{"formula": "BN (boron nitride)", "sg": "#187", "case": "(0001)-plane biaxial strain: +3%", "xc": "r2SCAN+rVV10", "remark": "without LO-TO splitting", "highest zone-center phonon frequency [cm-1]": 1208, "experiment": "unstrained BN (hexagonal, AA' stacking, P63/mmc): highest zone-centre phonon = 1366 cm⁻¹ (Raman spectroscopy)"}
{"formula": "WTaSe2Te2", "sg": "#156", "xc": "r2SCAN", "density of states within about 0.4 eV of the Fermi level [states/eV per atom]": 0.385}
{"formula": "LiMgPdSn", "sg": "F-43m", "xc": "vdW-DF-cx", "density of states within about 0.2 eV of the Fermi level [states/eV per atom]": 0.270, "mean Fermi velocity [10⁵ m/s]": 9.771, "shear modulus (Hill average) [GPa]": 38.47, "Young's modulus (Hill average) [GPa]": 98.56, "elastic constant C11 [GPa]": 98.81, "elastic constant C12 [GPa]": 63.16}
{"formula": "TiNbAlC", "sg": "#187", "case": "P-6m2 chemical order, 33% hetero-pairs", "xc": "PET-MAD-S 1.6 (machine-learned potential)", "energy relative to the P-3m1 order [meV/atom]": -28.28}